{"formula": "Zr3WN6", "sg": "Cmc2_1", "xc": "G0W0@r2SCAN (with r2SCAN's spin-orbit coupling added)", "minimum vertical band gap from one-shot GW with spin-orbit coupling [eV]": 2.87, "lowest direct bandgap relative to the fundamental bandgap (one-shot GW with spin-orbit interaction) [eV]": 0.32}
{"formula": "Y3BiO7", "sg": "Cmcm", "xc": "DD-r2SCANH with spin-orbit coupling", "theoretical bandgap [eV]": 3.92}
{"formula": "Ti4AlC3", "sg": "P63/mmc", "case": "(10-12) surface", "xc": "PBEsol", "work function [eV]": 3.61}
{"formula": "YZn3P3", "sg": "Cmcm", "xc": "r²SCAN", "mean atomic volume [Å^3/atom]": 19.3}
{"formula": "KNaSmNbO5", "sg": "P4/nmm", "case": "face: (1 1 1)", "xc": "r²SCAN", "overpotential for the oxygen evolution reaction (OER) [V]": 1.06, "ΔG(OH* → O*) [eV]": 2.29, "OH adsorption free energy [eV]": 1.87}
{"formula": "ordered CuInTe1.5S0.5", "sg": "C2", "case": "V_Cu (q = 0) defect, copper-rich environment", "xc": "r2SCAN+rVV10", "E_f [eV]": 0.24}
{"formula": "Lu15GaO16Se8", "sg": "Cm", "case": "start: r²SCAN", "xc": "GW (G0W0@r2SCAN)", "theoretical bandgap [eV]": 3.10}
{"formula": "(11-1)-oriented Y4N2Te2S surface", "sg": "C2/m", "xc": "r2SCAN+rVV10", "surface energy σ [J m⁻²]": 0.93}
{"formula": "V15MoC8", "sg": "Cm", "case": "dilute Mo solute", "xc": "r²SCAN", "dopant heat of solution ΔH_sol [eV]": 0.33, "dopant solution enthalpy ΔH_sol at the solid solubility limit [eV]": 0.39, "ΔV per solute atom [Å^3]": 2.7, "vacancy–solute binding energy Eb [eV]": 0.25}
{"formula": "In3Se4", "sg": "R-3m", "xc": "optB86b-vdW", "volumetric mass density [g/cc]": 5.35, "energy above the lowest-energy combination of other phases [meV atom⁻¹]": 71, "N(EF) [per eV per atom]": 0.53}
{"formula": "Hf20Ag3BeSn12", "sg": "P-31m", "xc": "r2SCAN, harmonic", "r2SCAN wavenumber of the lowest Γ-point optical phonon (negative when imaginary) [cm-1]": 23, "r2SCAN maximum zone-center phonon frequency without the nonanalytic correction [cm-1]": 516, "lowest phonon frequency at cell-doubling wave vectors from r2SCAN (negative values denote imaginary modes) [cm-1]": -14, "wavenumber of the largest imaginary mode at the r²SCAN level (written as negative, 0 if absent) [cm-1]": -14, "ω_max (r2SCAN) [cm-1]": 516}
{"formula": "Co4Ir3", "sg": "Immm", "xc": "r²SCAN", "remark": "65% if the elements aren't told apart", "proportion of the equilibrium particle surface occupied by the dominant facet type [%]": 38}
{"formula": "BaBi2O4", "sg": "C2/m", "case": "scheme: MBD-FI, parts: layers", "xc": "HSE06+TS (on r2SCAN+rVV10's structures)", "E_exf (HSE06+TS) [meV/Å^2]": 28.8}
{"formula": "(0001)-oriented HgTl2Te surface", "sg": "R-3m", "xc": "r2SCAN+rVV10", "surface energy σ [J m⁻²]": 0.32}
{"formula": "(100)-oriented Sc2BiTe surface", "sg": "Pbcm", "xc": "r²SCAN", "work function [eV]": 3.44}
{"formula": "La4Pb3", "sg": "I-43d", "xc": "r²SCAN", "heat of formation [eV atom⁻¹]": -0.85, "measured": "formation enthalpy = -489 kJ/mol (give or take 0.022, at 300 K, by direct isoperibol calorimetry)"}
{"formula": "Ba2SrTeO6", "sg": "C2/m", "xc": "r²SCAN", "theoretical bandgap [eV]": 4.25}
{"formula": "Al2Si2O7", "sg": "C2/c", "xc": "G0W0@r2SCAN", "theoretical electronic energy gap Eg in the G0W0 approximation [eV]": 8.93}
{"formula": "(031)-oriented Cu2SnTe2Se surface", "sg": "Imm2", "xc": "r2SCAN+rVV10", "surface energy σ [J m⁻²]": 0.45}
{"formula": "AgAlTeSe", "sg": "I2_12_12_1", "xc": "an optimally tuned hybrid with spin-orbit coupling", "theoretical bandgap [eV]": 2.40}
{"formula": "CaSnO3", "sg": "R-3", "xc": "HSE06", "theoretical smallest direct band-gap energy Eg,dir [eV]": 5.06, "theoretical band-gap energy (incl. SOC) [eV]": 4.79, "measured": "band gap = 4.4 eV (powder, optical absorption)"}
{"formula": "LuPdGa2", "sg": "Cmcm", "xc": "r²SCAN", "heat of formation [eV atom⁻¹]": -0.82}
{"formula": "Sr7Cu8VO16", "sg": "Imm2", "xc": "r2SCAN+U", "largest atomic magnetic moment [μB]": 1.56, "saturation magnetisation μ_0M_s [T]": 0.06, "absolute spin polarisation at the Fermi level [%]": 2, "ferromagnetic stabilization energy relative to the lowest competing magnetic order [meV per magnetic atom]": -43}
{"formula": "Mn3Fe2Ge3", "sg": "P63/mcm", "case": "(0001) surface", "xc": "RPBE", "ΔE_H (RPBE) [eV]": -0.52, "ΔE_S (RPBE) [eV]": -1.45, "hydrogen adsorption energy minus sulfur adsorption energy calculated with the RPBE functional [eV]": 0.93}